Within DFT (PBE), tetragonal perovskite RuSrO3 (I4/mcm) (ε_biax = -1.6% in the (001) plane) is found to have a mean atomic volume of 12.2 A^3/atom. Measurements on unstrained RuSrO3 (Pnma) find a volume of 12.08 Å³/atom (diffraction).

Within PET-OMAD-S (machine-learned potential), rock-salt ScS is found to have a K0 of 105 GPa.